Crystal  Symmetry  Functional  Energy of formation [eV/atom]  expt.
TlCaI2Br  Cmcm, #63  vdW-DF-cx  -1.37  -
Rb2CuMnCl6  P4/mbm, #127  r²SCAN+rVV10  -1.72  -
LuMgBC2  C2/m  r2SCAN meta-GGA  -0.33  -
erbium bismuthide (ErBi)  Fm-3m, #225  r²SCAN+rVV10  -1.07  formation enthalpy -180 kJ/mol (give or take 0.052, at 300 K, by direct isoperibolic calorimetry)
UO2  Fm-3m  r²SCAN+U  -3.68  formation enthalpy -1085 kJ/mol, or -3.748 eV/atom (298 K)
Ti2WAl  Fm-3m  r2SCAN meta-GGA  -0.27  -
RbNbWO6  Ima2, #46  r2SCAN meta-GGA  -2.61  -
LaRu3Si2  Cccm, #66  r2SCAN meta-GGA  -0.69  -